## NiCo$_7$ (space group P$\bar{6}$m2)
r2SCAN meta-GGA results
atomic volume: 11 Å^3/atom

## Sn$_5$PoTe$_4$ (space group I4mm)
r2SCAN+rVV10 results
atomic volume: 32 Å^3/atom

## GaSeO$_4$F (space group C2/c)
HSE06 hybrid DFT results
atomic volume: 13 Å^3/atom

## Ge$_2$Te$_3$ (space group P$\bar{3}$1m)
r2SCAN+rVV10 results
atomic volume: 34 Å^3/atom

## ZnAu2GeS4 (space group P-4)
r2SCAN meta-GGA results
atomic volume: 29 Å^3/atom

## Ga$_2$BeO$_4$ (space group Pnma)
r2SCAN meta-GGA results
atomic volume: 11 Å^3/atom

## CaAl2Si2 (space group P-3m1)
r2SCAN meta-GGA results
atomic volume: 21 Å^3/atom
measured: volume 21.11 Å³/atom (diffraction)

## Sc$_2$SiSe (space group Cmcm)
r2SCAN meta-GGA results
atomic volume: 19 Å^3/atom